Simulation summary

[PBEsol] AgGaSeTe, sheet, on the lattice of InGaSeTe (remark: doubtful): work function = 4.82 eV
[PBE] Ag2ZnSiSe4 [No. 82]: lattice constant a = 6.005 Å, lattice constant c = 11.04 Å, density = 5.216 g/cm³, mean distance to the nearest neighbour = 2.430 Å, shortest distance from Ag to its first shell of neighbours = 2.651 Å, longest distance from Ag to its first shell of neighbours = 2.696 Å
[PW91] Sr2TiMnO6 (strontium titanium manganese oxide) [No. 123] (remark: not the ground state; doubtful: it includes the strain energy of another functional's geometry): formation energy = -2.89 eV/atom
[MACE-MPA-0 (machine-learned potential)] ScNbB4 [Pmmm]: bulk modulus = 244 GPa
[PBE] LN [No. 160]: static dielectric constant = 23.7 [experiment: LiNbO3 (R3c): static permittivity 28 (single crystal, 298 K, component along modulating field)]
[PBEsol] Ga2AlN2As [No. 156]: volume = 14.5 Å³/atom
[PBEsol] ordered Mg0.2Zn0.8S0.8Se0.2 [No. 160]: formation energy = -0.89 eV/atom
[PBEsol] molybdenum ditelluride, isolated sheet: ionization potential = 4.89 eV
[rev-vdW-DF2] FePdAsCl [Pmm2]: density of states within about 0.2 eV of the Fermi level = 0.858 states/eV per atom, mean Fermi velocity = 1.968 10⁵ m/s, spin polarisation near the Fermi level = -40.65 %, largest spin moment on one atom = 2.767 μB
[LDA] WMoS4 [P-6m2]: mean electronic relative permittivity = 12.40
[GW (G₀W₀@PBE)] LiBiO2 [P4mm], +1.5% biaxial strain in the (100) plane: computed band gap = 2.12 eV
[PBEsol] rock-salt HfN [Fm-3m]: density of states within about 0.2 eV of the Fermi level = 0.300 states/eV per atom, mean Fermi velocity = 11.00 10⁵ m/s, shear modulus (Hill average) = 170.3 GPa, Young's modulus (Hill average) = 428.2 GPa, elastic constant C11 = 657.0 GPa, elastic constant C12 = 112.1 GPa [experiment: shear modulus 202 GPa (cubic), Young's modulus 420 GPa (ceramic, 298 K, 5% porosity), C11 679 GPa (rock salt), C12 119 GPa (rock salt)]
[MACE-MPA-0 (machine-learned potential)] MgSi2O4 [No. 74]: volume = 10.9 Å³/atom
[MACE-MPA-0 (machine-learned potential)] Zn2Al5 [C2/m]: shear modulus (Hill average) = 19.06 GPa, Young's modulus (Hill average) = 52.71 GPa, Poisson's ratio (Hill average) = 0.382, longitudinal speed of sound in a polycrystal = 5.077 km/s, transverse speed of sound in a polycrystal = 2.216 km/s, elastic Debye temperature = 294.2 K
[PBEsol] lanthanum hexaboride [No. 221]: volume = 10.2 Å³/atom [experiment: volume 10.26 Å³/atom (diffraction)]
[B3LYP] K4ZnP2 (potassium zinc phosphide) [No. 166]: computed smallest direct gap = 2.215 eV
[MS2] tetragonal rutile stannic oxide: computed band gap = 1.39 eV [experiment: band gap 3.6 eV (n-type)]
[r2SCAN] ordered InP0.25As0.25Sb0.5 [No. 160], -1.5% (0001) biaxial strain, out-of-plane dimension fixed (remark: doubtful): density of states within about 0.2 eV of the Fermi level = 0.027 states/eV per atom
[r2SCAN] TiSnSSe3, sheet: density of states within about 0.2 eV of the Fermi level = 0.174 states/eV per atom
[r2SCAN] CdZnAl4O8 [F-43m], at 20 GPa: volume = 9.2 Å³/atom
[PBEsol] dihafnium nitride [No. 136], (001) plane strained biaxially by +3.6%: density of states within about 0.2 eV of the Fermi level = 0.437 states/eV per atom, energy relative to the unstrained cell = 49.34 meV/atom, mean in-plane stress, positive in tension = 13.59 GPa
[CHGNet 0.3.0+D3(BJ) (machine-learned potential)] indium monoselenide [No. 160], (0001) plane strained biaxially by +0.75%: energy relative to the unstrained cell = 0.469 meV/atom, mean in-plane stress, positive in tension = 0.298 GPa
[PBEsol] Al2B3N4P [No. 8]: volume = 8.7 Å³/atom
[HSE06@PBE] MgCd2S2Se [P3m1], -2.4% biaxial strain in the (11-20) plane, other dimensions held: computed smallest direct gap = 2.079 eV